Formula; Space group; Case; Theory; Remark; Calculated bandgap [eV]; experimental value
Sc2TaNbO8; P2; -2.25% uniaxial strain along [001], other dimensions held; DFT (PBEsol); -; 3.8; -
cubic K2RbBiCl6; Fm-3m, #225; -; LAK; -; 4.3; -
VNiCu; Imm2; +3% uniaxial strain along [001], other dimensions held; DFT-LDA; -; 0.0; -
HfWZr2Si4; Pm; -3% uniaxial strain along [010]; DFT (PBE); -; 0.0; -
cubic Al3GaN4; Pm-3m, #221; under an applied pressure of 12 GPa; GW (G₀W₀@PBE); -; 3.8; Al0.75Ga0.25N (alloy, wurtzite, P63mc): band gap 5.25 eV (film, 300 K, deep-UV photoluminescence)
rutile-type ZrO2; P4_2/mnm, #136; -; HSE06@PBE; -; 5.6; ZrO2 (P21/c): band gap 5.5 eV
cubic SrTaSbO6; F-43m, #216; -; HSE06@PBE; -; 4.9; -
VSe2; -; two-dimensional structure, uniaxial strain εxx = -1%, x ∥ shortest lattice vector; optB88-vdW; not the ground state; 0.0; -
Hf2Zr2TiN5; R-3m; -; vdW-DF2; -; 0.0; -
NbW; Cmmm; +1.5% uniaxial strain along [010]; DFT (r2SCAN); -; 0.0; -
hexagonal KAs4O6I; P6/mmm, #191; +0.5% (0001) biaxial strain; HSE06@PBE; -; 3.3; -
hexagonal RbPb2PBr2; P-6m2, #187; +1% (0001) biaxial strain; DFT (PBE); -; 0.2; -
tetragonal BeTeO4; I-4, #82; shear strain of +3.6% between the [100] and [001] directions; GLLB-SC; -; 5.6; -
γ-Li3PO4; -; -3% (001) biaxial strain, out-of-plane dimension fixed; HSE06@PBE; -; 8.1; unstrained Li3PO4 (γ, Pnma): band gap 8.0 eV (single crystal)
W3MoS7Te; -; two-dimensional structure, isotropic in-plane strain of -2.4%; HSE06@PBE; -; 2.3; -
cubic In6PtGe2O9; Fm-3m, #225; +0.5% (001) biaxial strain; DFT (PBE); -; 1.4; -
orthorhombic IrIn2; Fddd, #70; -1.6% (010) biaxial strain; DFT (PBE); -; 0.0; -
portlandite CaH2O2; -; +3% (0001) biaxial strain; r2SCAN+D4; -; 4.7; -
tetragonal KLiTe; P4/nmm, #129; +2% (001) biaxial strain, out-of-plane dimension fixed; DFT-LDA; -; 2.1; -
rhombohedral K4InTaCl12; R-3m, #166; -; DFT (PBEsol); -; 1.7; -
hexagonal GaInO3; P6_3/mmc, #194; same cell size and shape as ScInO3; hybrid DFT (HSE06); -; 2.2; unstrained GaInO3 (β-Ga2O3 type, C2/m): band gap 3.3 eV (approximate)
cubic PbSrHfZrO6; F-43m, #216; -; LAK; -; 3.8; -
orthorhombic Na2GeO3; Cmc2_1, #36; -3% (001) biaxial strain; DFT (r2SCAN); -; 3.8; -
hexagonal Ni8In3Bi; P-6m2, #187; -; DFT (r2SCAN); -; 0.0; -
Sr2ZrTiO6; Fm-3m; -; SCAN; -; 2.9; -
AlPO4 tridymite; P6_3mc, #186; +2.4% (0001) biaxial strain; HSE06@PBE; -; 6.9; unstrained AlPO4 (phase not stated): optical gap 8.1 eV
Ta2NiS5; -; two-dimensional structure; hybrid DFT (HSE06); -; 0.3; -
Sb4AlGaN3P3; P3m1; -; DFT-LDA; -; 0.0; -
tetragonal Na2Zn2CS; P4mm, #99; -; DFT-LDA; -; 1.1; -
rhombohedral Hf2Nb2TiC5; R3m, #160; -; DFT (PBE); -; 0.0; -
wurtzite CdSe; P6_3mc, #186; -; PW91; -; 0.6; band gap 1.74 eV (300 K)
monoclinic PtPdTe2Se2; Pm, #6; -1.2% axial strain in the [010] direction; DFT (PBEsol); -; 0.0; -